Relaxed structures from a DFT study of interstitial Cr in PbSe (Fm-3m)

They can include metastable forms and reference structures, such as a clean host or a free molecule. Learned potentials proposed many of the starting structures, and made any amorphous part.

A periodic cell (CrPb27Se27, charge +4, atomic moments summing to 1.9 μB), relaxed in r2SCAN+rVV10 with forces of up to 0.12 eV/Å left:
55
Lattice="9.2109 0 -9.2109 0 9.2109 -9.2109 9.2109 9.2109 0" pbc="T T T"
Pb 12.228 9.22 -15.384
Se 12.227 12.491 -15.386
Pb 18.388 15.333 -15.356
Pb 6.107 9.214 -15.311
Se 9.169 9.203 -15.333
Se 15.137 15.174 -15.147
Cr 13.812 13.531 -13.775
Se 12.464 15.192 -12.463
Se 9.299 6.141 -12.286
Pb 3.089 9.212 -12.294
Pb 9.224 9.171 -12.256
Se 12.307 9.171 -12.294
Se 9.255 12.275 -12.255
Pb 9.21 15.33 -12.263
Pb 15.386 9.234 -12.226
Se 6.157 9.305 -12.248
Se 15.395 12.429 -12.214
Pb 6.345 6.363 -12.062
Pb 12.051 12.013 -12.066
Se 12.291 6.136 -9.318
Se 12.278 12.27 -9.255
Pb 6.142 3.052 -9.174
Se 9.211 3.056 -9.193
Pb 9.198 6.112 -9.198
Pb -0.002 9.191 -9.191
Se 3.07 9.204 -9.234
Pb 6.141 9.173 -9.177
Se 9.202 9.174 -9.199
Pb 12.273 9.178 -9.214
Se 15.332 9.204 -9.164
Se 6.144 12.271 -9.155
Pb 9.201 12.266 -9.191
Pb 6.138 15.326 -9.198
Se 9.197 15.336 -9.205
Pb 12.255 15.33 -9.226
Se 6.116 6.139 -9.107
Pb 12.055 6.337 -6.35
Pb 6.331 12.015 -6.347
Se 2.978 6.225 -6.206
Se 6.063 3.031 -6.064
Pb 9.153 3.052 -6.14
Pb 6.1 6.112 -6.116
Se 9.082 6.136 -6.114
Se 6.104 9.156 -6.098
Pb 9.184 9.182 -6.126
Se 12.257 9.332 -6.145
Se 9.149 12.275 -6.124
Pb 12.259 12.289 -6.137
Se 3.131 3.038 -3.125
Pb 6.114 3.08 -3.077
Pb 3.082 6.111 -3.091
Se 9.24 9.206 -3.069
Pb 0.017 3.053 -3.048
Se 6.193 6.196 -2.997
Pb 3.052 3.055 -0.036

A periodic cell (CrPb27Se27, charge +2, atomic moments summing to 3.3 μB), relaxed in r2SCAN+rVV10:
55
Lattice="9.2109 0 -9.2109 0 9.2109 -9.2109 9.2109 9.2109 0" pbc="T T T"
Pb 18.387 15.347 -15.37
Se 9.217 9.21 -15.322
Se 12.293 12.407 -15.347
Se 15.301 15.258 -15.254
Cr 13.829 13.705 -13.793
Se 9.295 6.142 -12.259
Se 12.32 9.134 -12.278
Pb 9.19 9.199 -12.304
Se 9.203 12.293 -12.257
Se 15.385 12.438 -12.253
Se 12.379 15.271 -12.324
Se 6.174 9.335 -12.25
Pb 6.331 6.383 -12.094
Pb 12.062 12.033 -12.106
Se 12.31 6.132 -9.262
Se 9.234 3.088 -9.189
Pb 9.195 6.141 -9.221
Pb 15.354 6.151 -9.213
Se 3.103 9.206 -9.209
Pb 6.115 9.201 -9.233
Se 9.236 9.216 -9.184
Pb 12.247 9.183 -9.244
Se 15.371 9.215 -9.175
Se 6.164 12.291 -9.227
Pb 9.191 12.274 -9.225
Se 12.303 12.284 -9.19
Pb 15.338 12.278 -9.211
Pb 12.256 15.348 -9.244
Se 9.236 15.355 -9.185
Se 6.161 6.141 -9.131
Pb 6.31 12.032 -6.359
Pb 12.083 6.342 -6.336
Pb 9.171 3.054 -6.167
Se 3.045 6.188 -6.167
Pb 3.015 9.192 -6.197
Pb 9.178 9.183 -6.168
Pb 15.314 9.189 -6.163
Pb 12.252 12.298 -6.172
Se 6.144 3.032 -6.12
Pb 6.095 6.094 -6.131
Se 9.161 6.135 -6.112
Se 6.147 9.125 -6.108
Se 12.29 9.305 -6.134
Se 9.24 12.286 -6.119
Se 3.097 3.038 -3.074
Pb 6.115 3.112 -3.1
Pb 3.085 6.098 -3.116
Pb 9.216 6.157 -3.068
Pb 6.141 9.221 -3.078
Pb 12.258 9.188 -3.108
Pb 9.215 12.279 -3.083
Se 6.199 6.216 -3.013
Se 9.252 9.219 -3.05
Pb 3.041 3.049 -0.041
Pb 9.183 9.206 -0.025

A periodic cell (CrPb27Se27), relaxed in r2SCAN+rVV10 with forces of up to 0.18 eV/Å left:
55
Lattice="9.2109 0 -9.2109 0 9.2109 -9.2109 9.2109 9.2109 0" pbc="T T T"
Se 9.226 9.176 -15.369
Pb 9.214 12.228 -15.382
Pb 18.353 15.305 -15.366
Se 12.465 12.37 -15.298
Pb 15.333 18.315 -15.341
Se 15.203 15.138 -15.219
Cr 13.486 14.149 -13.528
Se 15.273 12.415 -12.463
Se 9.318 6.16 -12.319
Pb 12.284 6.163 -12.286
Pb 9.193 9.209 -12.323
Se 12.321 9.217 -12.295
Pb 15.353 9.239 -12.304
Se 6.168 9.274 -12.312
Se 9.158 12.291 -12.312
Pb 18.39 12.299 -12.326
Pb 12.144 12.144 -12.178
Se 12.281 15.597 -12.193
Pb 6.301 6.219 -12.059
Se 12.366 6.153 -9.262
Se 6.185 12.228 -9.341
Pb 9.245 12.256 -9.252
Se 9.243 3.041 -9.235
Pb 9.202 6.117 -9.234
Se 3.1 9.204 -9.215
Pb 6.15 9.182 -9.217
Se 9.232 9.172 -9.221
Pb 12.321 9.21 -9.205
Se 15.381 9.18 -9.226
Pb 15.378 12.229 -9.219
Pb 3.115 12.288 -9.182
Se 12.322 12.283 -9.176
Pb 6.157 15.31 -9.165
Se 9.275 15.303 -9.242
Pb 9.243 18.39 -9.248
Pb 3.075 6.118 -9.13
Se 6.177 6.088 -9.087
Se 6.253 2.904 -6.255
Pb 12.009 6.204 -6.316
Se 9.07 6.098 -6.153
Se 6.16 9.071 -6.162
Pb 9.2 9.182 -6.158
Se 12.309 9.239 -6.154
Pb 6.234 12.193 -6.234
Se 9.346 12.23 -6.178
Pb 3.081 3.088 -6.136
Pb 6.067 6.074 -6.087
Se 2.98 6.199 -6.124
Pb 3.089 9.234 -6.149
Pb 3.072 0.133 -3.091
Pb 6.124 3.099 -3.092
Pb 9.141 6.13 -3.113
Se 9.235 9.218 -3.092
Se 3.042 3.144 -3.048
Se 6.173 6.223 -2.968

A periodic cell (CrPb27Se27, atomic moments summing to 3.6 μB), relaxed in r2SCAN+rVV10:
55
Lattice="9.2109 0 -9.2109 0 9.2109 -9.2109 9.2109 9.2109 0" pbc="T T T"
Pb 9.212 12.263 -15.366
Se 9.217 9.208 -15.342
Se 12.312 12.309 -15.324
Se 15.353 15.322 -15.324
Cr 13.809 13.876 -13.811
Se 9.292 6.131 -12.289
Pb 9.203 9.202 -12.302
Se 12.289 9.157 -12.272
Pb 15.345 9.222 -12.288
Se 6.15 9.294 -12.272
Se 9.157 12.266 -12.281
Se 15.335 12.32 -12.301
Pb 18.409 12.271 -12.28
Se 12.308 15.332 -12.277
Pb 9.211 15.357 -12.271
Pb 6.34 6.331 -12.084
Pb 12.102 12.118 -12.11
Se 12.298 6.132 -9.275
Se 6.144 12.262 -9.262
Se 9.217 3.07 -9.207
Pb 9.206 6.136 -9.221
Se 3.083 9.211 -9.205
Pb 6.122 9.203 -9.219
Se 9.223 9.22 -9.201
Pb 12.274 9.199 -9.232
Se 15.363 9.21 -9.205
Pb 3.06 12.268 -9.211
Pb 9.206 12.28 -9.216
Pb 15.355 12.268 -9.225
Se 9.22 15.349 -9.204
Pb 6.154 15.353 -9.212
Pb 12.268 15.35 -9.216
Se 6.137 6.129 -9.133
Se 12.287 12.263 -9.148
Pb 12.082 6.316 -6.341
Pb 6.307 12.119 -6.315
Se 6.167 3.024 -6.154
Se 3.054 6.171 -6.156
Pb 3.049 9.211 -6.162
Pb 9.191 9.199 -6.151
Pb 15.334 9.182 -6.156
Pb 9.205 15.349 -6.157
Pb 3.093 3.112 -6.116
Pb 6.104 6.106 -6.116
Se 9.146 6.127 -6.128
Se 6.15 9.153 -6.135
Se 12.283 9.287 -6.141
Se 9.273 12.26 -6.137
Pb 6.108 3.112 -3.1
Pb 3.096 6.109 -3.106
Se 9.218 9.213 -3.063
Pb 12.265 9.19 -3.091
Se 3.057 3.031 -3.045
Se 6.173 6.177 -3.039
Pb 9.2 9.202 -0.015

A periodic cell (CrPb27Se27, charge +1, atomic moments summing to 3.9 μB), relaxed in r2SCAN+rVV10:
55
Lattice="9.2109 0 -9.2109 0 9.2109 -9.2109 9.2109 9.2109 0" pbc="T T T"
Se 9.234 9.209 -15.324
Se 12.326 12.317 -15.311
Se 15.363 15.325 -15.316
Cr 13.833 13.846 -13.802
Se 9.285 6.138 -12.26
Se 12.306 9.143 -12.254
Pb 9.187 9.21 -12.322
Pb 15.328 9.228 -12.304
Se 9.166 12.28 -12.263
Se 15.359 12.326 -12.277
Se 12.323 15.326 -12.271
Se 6.175 9.295 -12.249
Pb 6.317 6.343 -12.107
Pb 12.091 12.104 -12.13
Se 12.309 6.137 -9.253
Se 6.161 12.28 -9.256
Se 9.232 3.074 -9.191
Pb 9.195 6.123 -9.226
Se 3.1 9.208 -9.191
Pb 6.098 9.21 -9.234
Se 9.238 9.21 -9.186
Pb 12.252 9.197 -9.242
Se 15.38 9.209 -9.186
Pb 9.19 12.275 -9.232
Pb 15.337 12.266 -9.234
Pb 12.25 15.347 -9.234
Se 9.235 15.353 -9.189
Se 6.164 6.138 -9.14
Se 12.306 12.278 -9.147
Pb 12.096 6.305 -6.324
Pb 6.291 12.101 -6.329
Pb 9.192 3.05 -6.173
Pb 3.03 9.211 -6.18
Pb 9.178 9.197 -6.168
Pb 15.315 9.191 -6.176
Pb 9.188 15.348 -6.169
Se 6.178 3.036 -6.142
Pb 3.072 3.091 -6.138
Pb 6.095 6.101 -6.126
Se 9.17 6.136 -6.116
Se 3.066 6.168 -6.147
Se 6.17 9.142 -6.118
Se 12.3 9.274 -6.124
Se 9.277 12.279 -6.119
Pb 6.088 3.111 -3.122
Pb 3.083 6.101 -3.116
Pb 9.197 6.151 -3.073
Pb 12.246 9.193 -3.108
Pb 9.189 12.269 -3.084
Se 3.071 3.037 -3.036
Se 6.183 6.183 -3.03
Se 9.239 9.211 -3.044
Pb 3.037 3.05 -0.019
Pb 6.137 6.15 -0.014
Pb 9.179 9.206 -0.03

A periodic cell (CrPb27Se27, charge +3, atomic moments summing to 2.6 μB), relaxed in r2SCAN+rVV10:
55
Lattice="9.2109 0 -9.2109 0 9.2109 -9.2109 9.2109 9.2109 0" pbc="T T T"
Pb 15.359 15.347 -18.396
Pb 12.206 9.201 -15.404
Se 12.219 12.473 -15.393
Pb 18.392 15.346 -15.358
Se 9.16 9.203 -15.327
Pb 15.308 18.403 -15.321
Se 15.159 15.202 -15.151
Cr 13.811 13.555 -13.794
Se 12.461 15.207 -12.448
Se 9.314 6.124 -12.282
Pb 9.211 9.168 -12.276
Se 12.316 9.165 -12.305
Se 9.244 12.278 -12.262
Pb 9.218 15.347 -12.253
Pb 12.295 18.407 -12.306
Pb 15.392 9.208 -12.218
Se 6.167 9.347 -12.236
Se 15.404 12.467 -12.208
Pb 12.053 12.004 -12.074
Pb 6.359 6.377 -12.048
Se 12.291 6.115 -9.309
Pb 6.142 3.043 -9.162
Se 9.204 3.063 -9.195
Pb 9.203 6.119 -9.199
Se 3.072 9.198 -9.243
Pb 6.127 9.167 -9.19
Se 9.207 9.187 -9.197
Pb 12.267 9.167 -9.223
Se 15.337 9.204 -9.151
Se 6.138 12.273 -9.156
Pb 9.197 12.254 -9.202
Se 12.271 12.27 -9.247
Se 9.207 15.326 -9.197
Pb 12.259 15.34 -9.219
Pb 9.195 18.394 -9.203
Se 6.119 6.117 -9.09
Pb 12.048 6.365 -6.355
Pb 6.326 12.005 -6.343
Pb 9.15 3.04 -6.153
Se 2.974 6.211 -6.211
Se 12.243 9.345 -6.158
Se 6.075 3.036 -6.072
Pb 3.057 3.083 -6.131
Pb 6.1 6.109 -6.109
Se 9.089 6.118 -6.11
Se 6.091 9.163 -6.085
Pb 9.178 9.167 -6.137
Se 9.152 12.275 -6.129
Se 3.116 3.04 -3.116
Pb 6.111 3.086 -3.073
Pb 3.085 6.107 -3.09
Se 9.251 9.207 -3.063
Pb 0.027 3.046 -3.048
Se 6.22 6.21 -2.973
Pb 3.037 3.042 -0.041

A periodic cell (CrPb64Se64, charge +2, atomic moments summing to 3.3 μB), relaxed in r2SCAN+rVV10:
129
Lattice="-12.2813 0 12.2813 0 12.2813 12.2813 -12.2813 12.2813 0" pbc="T T T"
Pb -0.003 0.004 -0.001
Pb -3.073 3.075 0
Se -3.072 3.071 3.07
Pb -0.008 3.071 3.066
Pb -9.214 6.143 3.115
Se -6.138 6.139 3.064
Pb -3.072 6.131 3.065
Se -9.219 9.22 3.056
Pb -6.153 9.207 3.111
Se -12.286 12.285 3.068
Pb -9.229 12.286 3.058
Se -6.144 3.025 6.143
Pb -9.219 3.102 6.135
Pb -3.07 3.06 6.126
Pb -12.254 6.143 6.136
Pb -6.13 6.13 6.12
Se -3.063 6.138 6.138
Se -9.192 6.164 6.116
Se -12.335 9.216 6.141
Pb -9.235 9.231 6.115
Pb -3.115 9.206 6.146
Pb -6.156 12.246 6.145
Se -15.368 12.272 6.149
Pb -12.303 12.289 6.124
Se -9.22 12.295 6.132
Se -12.277 15.362 6.141
Pb -6.166 0.01 6.161
Pb -15.352 9.196 6.162
Se -6.18 9.183 6.179
Pb -9.204 0.024 9.198
Se -9.205 3.094 9.204
Pb -6.143 3.103 9.21
Se -12.25 6.15 9.206
Pb -9.225 6.132 9.216
Pb -3.12 6.145 9.207
Pb -15.326 6.151 9.204
Se -6.118 6.165 9.189
Se -15.282 9.234 9.228
Pb -12.252 9.213 9.209
Se -9.188 9.232 9.186
Pb -6.123 9.234 9.225
Se -3.055 9.221 9.221
Pb -9.213 12.233 9.202
Pb -15.32 12.318 9.211
Se -12.267 12.279 9.208
Se -6.135 12.297 9.218
Pb -3.066 12.29 9.224
Se -18.404 12.355 9.226
Pb -12.336 15.3 9.208
Se -15.355 15.369 9.21
Se -9.221 15.358 9.216
Se -12.274 18.414 9.219
Pb -18.225 9.415 9.426
Pb -9.442 18.19 9.434
Pb -6.142 6.144 12.246
Pb -9.215 9.211 12.245
Se -12.279 3.076 12.277
Pb -9.223 3.067 12.281
Pb -18.409 6.149 12.281
Pb -12.289 6.136 12.282
Se -9.206 6.148 12.251
Se -15.354 6.15 12.27
Pb -21.491 9.227 12.274
Pb -15.316 9.217 12.328
Se -12.275 9.213 12.274
Se -6.139 9.216 12.337
Se -21.487 12.284 12.267
Pb -18.422 12.323 12.324
Se -15.352 12.287 12.283
Pb -12.295 12.289 12.289
Se -9.208 12.281 12.264
Pb -6.129 12.294 12.295
Se -3.068 12.287 12.286
Pb -15.349 15.346 12.29
Pb -9.214 15.299 12.326
Se -18.424 15.362 12.274
Se -12.282 15.355 12.281
Se -6.143 15.364 12.276
Se -15.355 18.429 12.266
Pb -12.336 18.424 12.328
Se -9.219 18.416 12.272
Pb -15.346 21.508 12.295
Se -12.273 21.495 12.276
Se -18.411 9.227 12.371
Pb -9.21 6.145 15.322
Pb -12.333 9.215 15.312
Se -9.227 9.23 15.282
Pb -6.162 9.196 15.345
Pb -15.352 12.286 15.346
Se -12.285 12.285 15.35
Pb -9.216 12.314 15.313
Pb -18.425 15.308 15.312
Pb -12.298 15.342 15.342
Pb -6.133 15.343 15.343
Se -18.406 18.412 15.284
Pb -15.321 18.423 15.312
Pb -12.299 21.507 15.344
Se -12.267 6.148 15.357
Se -15.365 9.211 15.364
Se -18.427 12.273 15.362
Se -6.148 12.271 15.37
Pb -3.083 12.277 15.359
Se -21.491 15.366 15.352
Se -15.354 15.352 15.352
Se -9.211 15.369 15.35
Se -12.266 18.426 15.355
Se -15.367 21.49 15.37
Pb -9.424 9.405 18.224
Pb -18.226 18.207 18.216
Pb -12.286 6.144 18.404
Se -12.369 9.223 18.411
Se -15.365 12.275 18.427
Pb -12.331 12.317 18.416
Se -9.226 12.35 18.403
Se -18.417 15.274 18.412
Pb -15.323 15.309 18.419
Pb -21.497 15.356 18.402
Se -12.28 15.361 18.423
Se -15.288 18.413 18.405
Se -21.454 18.466 18.39
Se -18.576 21.342 18.58
Cr -20.046 19.85 20.058
Se -21.445 21.517 21.447
Pb -12.279 9.227 21.487
Se -12.266 12.282 21.489
Pb -12.289 15.35 21.497
Pb -18.41 15.359 21.488
Se -15.353 15.368 21.49
Se -18.388 18.464 21.458

A periodic cell (CrPb64Se64, charge +1, atomic moments summing to 3.9 μB), relaxed in r2SCAN+rVV10:
129
Lattice="-12.2813 0 12.2813 0 12.2813 12.2813 -12.2813 12.2813 0" pbc="T T T"
Se -3.071 3.069 3.069
Pb -0.006 3.069 3.064
Pb -9.206 6.146 3.094
Se -6.135 6.139 3.065
Pb -3.075 6.131 3.063
Pb -12.285 9.217 3.067
Se -9.209 9.21 3.062
Pb -6.148 9.204 3.103
Se -12.282 12.28 3.069
Pb -9.222 12.279 3.062
Pb -9.211 3.1 6.14
Se -6.144 3.065 6.138
Pb -3.078 3.067 6.129
Pb -12.257 6.145 6.145
Pb -6.139 6.13 6.131
Se -3.063 6.141 6.135
Pb -0.007 6.139 6.138
Se -12.29 9.21 6.142
Pb -9.232 9.224 6.12
Pb -3.112 9.203 6.143
Pb -6.152 12.249 6.142
Se -15.356 12.275 6.141
Pb -12.289 12.279 6.129
Se -9.211 12.289 6.14
Se -12.28 15.356 6.14
Pb -9.218 15.351 6.133
Se -9.196 6.158 6.154
Se -6.161 9.193 6.161
Pb -12.287 3.07 9.214
Se -9.212 3.065 9.208
Pb -6.149 3.103 9.201
Se -12.286 6.139 9.216
Pb -9.22 6.13 9.212
Pb -3.106 6.147 9.198
Se -6.153 6.159 9.198
Se -15.29 9.222 9.221
Pb -12.248 9.205 9.203
Se -9.189 9.193 9.19
Pb -6.129 9.223 9.221
Se -3.06 9.214 9.211
Pb -9.21 12.249 9.199
Se -18.413 12.338 9.219
Pb -15.324 12.315 9.208
Se -12.276 12.275 9.208
Se -6.14 12.29 9.211
Pb -3.075 12.286 9.217
Pb -12.316 15.318 9.207
Se -9.218 15.296 9.217
Se -15.355 15.36 9.209
Se -12.338 18.412 9.226
Pb -18.234 9.398 9.398
Pb -9.397 18.241 9.384
Pb -6.153 6.148 12.245
Pb -9.208 9.203 12.239
Se -12.282 3.069 12.28
Pb -9.222 3.067 12.273
Se -15.36 6.142 12.272
Pb -12.288 6.131 12.276
Se -9.216 6.14 12.287
Se -18.41 9.222 12.342
Pb -15.322 9.21 12.31
Se -12.273 9.208 12.276
Se -6.14 9.215 12.29
Pb -3.072 9.219 12.28
Se -21.492 12.275 12.276
Pb -18.424 12.315 12.308
Se -15.351 12.283 12.281
Pb -12.287 12.284 12.281
Se -9.208 12.274 12.276
Pb -6.135 12.286 12.276
Se -3.069 12.282 12.281
Pb -0.004 12.281 12.276
Pb -15.35 15.348 12.282
Pb -9.212 15.319 12.305
Se -18.423 15.36 12.276
Se -12.281 15.351 12.281
Se -6.141 15.36 12.276
Pb -3.075 15.353 12.276
Se -15.36 18.425 12.272
Pb -12.317 18.421 12.312
Se -9.223 18.413 12.336
Se -12.275 21.49 12.277
Pb -9.213 6.139 15.344
Pb -12.316 9.208 15.316
Se -9.218 9.221 15.291
Pb -15.351 12.284 15.345
Pb -9.213 12.312 15.315
Pb -3.075 12.281 15.347
Pb -18.425 15.317 15.316
Pb -12.287 15.348 15.345
Pb -6.137 15.351 15.345
Se -18.406 18.411 15.294
Pb -15.32 18.421 15.316
Se -12.273 6.141 15.359
Se -15.356 9.208 15.359
Pb -6.143 9.21 15.351
Se -18.424 12.274 15.357
Se -12.28 12.281 15.352
Se -6.142 12.275 15.355
Se -21.492 15.356 15.352
Se -15.352 15.35 15.351
Se -9.209 15.357 15.356
Se -12.269 18.424 15.363
Se -15.355 21.49 15.357
Pb -9.4 9.384 18.232
Pb -18.249 18.241 18.234
Se -12.341 9.22 18.414
Se -15.356 12.275 18.424
Pb -12.317 12.313 18.419
Se -9.218 12.334 18.414
Pb -6.148 12.278 18.417
Se -18.416 15.296 18.414
Pb -15.327 15.319 18.42
Se -12.277 15.357 18.423
Se -21.469 18.443 18.444
Se -15.296 18.413 18.409
Se -18.436 21.478 18.441
Pb -15.362 21.488 18.42
Cr -19.95 19.966 19.964
Pb -12.281 9.21 21.489
Se -12.278 12.276 21.49
Pb -9.215 12.279 21.485
Pb -18.428 15.359 21.485
Se -15.356 15.36 21.491
Se -18.437 18.444 21.478
Pb -15.359 18.426 21.482
Se -21.473 21.478 21.479
Pb -18.431 18.426 24.554
Pb -21.494 21.488 24.553

A periodic cell (CrPb64Se64, charge +3, atomic moments summing to 2.6 μB), relaxed in r2SCAN+rVV10:
129
Lattice="-12.2813 0 12.2813 0 12.2813 12.2813 -12.2813 12.2813 0" pbc="T T T"
Pb -6.126 6.162 0.053
Se -9.216 9.225 3.014
Pb -6.127 3.059 3.069
Se -3.071 3.077 3.078
Pb -9.221 6.145 3.11
Se -6.142 6.149 3.108
Pb -6.14 9.219 3.113
Pb -15.355 12.283 3.081
Se -12.281 12.291 3.068
Pb -9.221 3.112 6.129
Pb -12.24 6.145 6.129
Pb -6.13 6.139 6.136
Se -3.102 6.149 6.147
Se -9.224 6.188 6.126
Pb -0.047 6.16 6.129
Se -12.337 9.225 6.134
Pb -9.238 9.242 6.114
Pb -3.105 9.217 6.146
Pb -6.139 12.238 6.148
Pb -12.302 12.299 6.125
Se -9.221 12.32 6.129
Pb -15.343 15.342 6.132
Pb -9.225 15.344 6.126
Se -12.274 15.374 6.143
Pb -6.158 0.038 6.167
Se -6.148 3.042 6.156
Pb -15.349 9.215 6.16
Se -6.186 9.209 6.193
Se -15.374 12.28 6.157
Pb -9.183 0.04 9.191
Se -9.195 3.045 9.203
Pb -12.282 3.059 9.223
Pb -6.123 3.115 9.228
Se -12.243 6.147 9.209
Pb -9.214 6.142 9.22
Pb -3.107 6.146 9.223
Pb -15.298 6.161 9.223
Se -6.121 6.191 9.229
Se -15.253 9.236 9.227
Pb -12.238 9.218 9.209
Se -9.158 9.211 9.166
Pb -6.107 9.242 9.244
Se -3.006 9.225 9.223
Pb -9.201 12.238 9.211
Pb -15.295 12.325 9.218
Se -12.252 12.279 9.206
Se -6.12 12.323 9.229
Se -18.396 12.392 9.235
Pb -12.321 15.297 9.209
Se -9.203 15.317 9.21
Pb -6.12 15.343 9.232
Se -15.344 15.375 9.214
Se -12.284 18.419 9.22
Pb -18.208 9.449 9.424
Pb -9.445 18.168 9.45
Se -9.203 6.148 12.25
Pb -6.126 6.146 12.243
Pb -9.203 9.217 12.244
Pb -15.341 3.077 12.29
Se -12.272 3.078 12.278
Pb -12.285 6.135 12.29
Se -15.358 6.156 12.273
Pb -21.47 9.215 12.283
Pb -15.301 9.218 12.33
Se -12.264 9.214 12.271
Se -6.126 9.225 12.346
Pb -24.548 12.283 12.276
Se -21.474 12.28 12.258
Pb -18.412 12.326 12.336
Se -15.343 12.29 12.287
Pb -12.281 12.29 12.289
Se -9.197 12.28 12.263
Pb -6.116 12.3 12.312
Se -3.058 12.292 12.291
Pb -21.498 15.342 12.289
Pb -15.333 15.346 12.298
Pb -9.203 15.296 12.327
Se -18.417 15.375 12.287
Se -12.273 15.358 12.279
Se -6.136 15.377 12.281
Se -15.354 18.434 12.277
Pb -12.325 18.427 12.33
Se -9.213 18.419 12.29
Pb -15.327 21.514 12.303
Se -12.259 21.495 12.267
Se -18.404 9.237 12.38
Pb -12.284 3.078 15.347
Pb -15.341 6.134 15.347
Pb -9.222 6.16 15.303
Pb -12.324 9.216 15.308
Se -9.22 9.236 15.263
Pb -21.505 12.299 15.329
Pb -15.341 12.29 15.349
Pb -9.208 12.326 15.304
Pb -18.423 15.297 15.311
Pb -12.293 15.347 15.338
Se -18.412 18.42 15.346
Pb -15.302 18.428 15.306
Pb -12.298 21.512 15.333
Se -12.267 6.155 15.364
Se -15.36 9.214 15.367
Pb -6.154 9.217 15.356
Se -18.424 12.279 15.378
Se -12.278 12.289 15.353
Se -6.146 12.278 15.386
Se -21.489 15.374 15.358
Se -15.352 15.359 15.359
Se -9.208 15.376 15.351
Se -12.271 18.433 15.361
Se -15.365 21.494 15.372
Pb -9.416 9.449 18.215
Pb -18.181 18.169 18.187
Se -12.37 9.235 18.412
Se -15.368 12.28 18.434
Pb -12.326 12.325 18.422
Se -9.225 12.387 18.406
Se -18.423 15.315 18.429
Pb -15.306 15.296 18.428
Se -12.281 15.375 18.424
Se -15.341 18.42 18.418
Se -21.51 18.542 18.402
Se -18.59 21.339 18.597
Cr -19.956 19.694 19.963
Se -21.318 21.34 21.326
Pb -12.276 9.216 21.477
Pb -15.319 12.299 21.515
Se -12.246 12.278 21.485
Se -15.351 15.376 21.495
Se -18.396 18.544 21.517

A periodic cell (CrPb27Se27, charge +3, net moment 3 μB), relaxed in HSE06:
55
Lattice="9.2109 0 -9.2109 0 9.2109 -9.2109 9.2109 9.2109 0" pbc="T T T"
Pb 15.361 15.352 -18.408
Pb 12.205 9.202 -15.407
Se 12.204 12.493 -15.409
Pb 18.402 15.35 -15.363
Se 9.159 9.202 -15.329
Se 15.145 15.187 -15.139
Cr 13.81 13.524 -13.798
Se 12.475 15.189 -12.46
Se 9.314 6.124 -12.282
Pb 9.21 9.164 -12.273
Se 12.311 9.175 -12.298
Se 9.262 12.274 -12.256
Pb 9.205 15.354 -12.25
Pb 15.392 9.206 -12.219
Se 6.169 9.347 -12.232
Se 15.418 12.488 -12.191
Pb 6.34 6.362 -12.063
Pb 12.059 12.008 -12.07
Se 12.292 6.116 -9.307
Se 12.265 12.265 -9.26
Pb 6.141 3.046 -9.168
Se 9.206 3.062 -9.196
Pb 9.201 6.121 -9.201
Se 3.073 9.201 -9.241
Pb 6.128 9.164 -9.19
Se 9.206 9.185 -9.195
Pb 12.259 9.16 -9.226
Pb 9.196 12.248 -9.204
Se 9.205 15.326 -9.196
Pb 12.251 15.349 -9.211
Pb 9.196 18.393 -9.205
Se 6.119 6.119 -9.089
Se 15.34 9.204 -9.148
Se 6.143 12.27 -9.14
Pb 12.061 6.352 -6.339
Pb 6.332 12.008 -6.34
Pb 9.157 3.044 -6.15
Se 2.977 6.21 -6.21
Se 12.239 9.342 -6.162
Se 6.062 3.043 -6.061
Pb 3.071 3.075 -6.12
Pb 6.106 6.118 -6.115
Se 9.091 6.12 -6.109
Se 6.102 9.173 -6.092
Pb 9.177 9.162 -6.142
Pb 15.3 9.201 -6.105
Se 9.141 12.27 -6.136
Pb 0.02 3.048 -3.051
Se 3.129 3.044 -3.127
Pb 6.104 3.079 -3.085
Pb 3.077 6.12 -3.083
Se 9.252 9.207 -3.061
Pb 12.297 9.199 -3.1
Se 6.218 6.213 -2.976
Pb 3.039 3.044 -0.033

A periodic cell (CrPb27Se27, charge +2, net moment 4 μB), relaxed in HSE06:
55
Lattice="9.2109 0 -9.2109 0 9.2109 -9.2109 9.2109 9.2109 0" pbc="T T T"
Se 9.219 9.208 -15.318
Se 12.297 12.416 -15.349
Se 15.307 15.247 -15.256
Cr 13.828 13.701 -13.795
Se 9.285 6.149 -12.261
Se 12.314 9.14 -12.268
Pb 9.196 9.202 -12.312
Pb 15.344 9.214 -12.287
Se 15.39 12.451 -12.252
Se 12.37 15.268 -12.323
Se 6.187 9.329 -12.244
Se 9.203 12.286 -12.249
Pb 6.331 6.388 -12.091
Pb 12.045 12.023 -12.095
Se 12.313 6.141 -9.253
Se 9.232 3.079 -9.19
Pb 9.204 6.127 -9.217
Pb 15.349 6.157 -9.218
Se 3.101 9.209 -9.205
Pb 6.107 9.199 -9.228
Se 9.239 9.215 -9.187
Pb 12.254 9.175 -9.248
Se 15.377 9.214 -9.176
Pb 18.391 9.207 -9.233
Se 6.172 12.285 -9.225
Pb 9.193 12.28 -9.226
Se 12.298 12.277 -9.193
Pb 15.341 12.274 -9.203
Se 9.23 15.358 -9.191
Pb 12.245 15.351 -9.24
Se 6.164 6.144 -9.14
Pb 12.075 6.34 -6.35
Pb 6.324 12.023 -6.376
Pb 9.174 3.054 -6.176
Se 3.057 6.189 -6.151
Pb 3.014 9.193 -6.194
Pb 9.174 9.181 -6.169
Pb 15.317 9.196 -6.17
Pb 12.257 12.299 -6.161
Pb 9.182 15.35 -6.173
Se 6.138 3.04 -6.107
Pb 6.097 6.098 -6.133
Se 9.169 6.142 -6.108
Se 6.156 9.132 -6.109
Se 12.287 9.299 -6.141
Se 9.233 12.281 -6.125
Se 3.109 3.049 -3.079
Pb 0.013 3.067 -3.08
Pb 6.103 3.107 -3.108
Pb 3.083 6.1 -3.108
Pb 9.208 6.155 -3.065
Pb 12.256 9.199 -3.107
Se 6.194 6.21 -3.022
Se 9.248 9.214 -3.048
Pb 3.032 3.058 -0.042
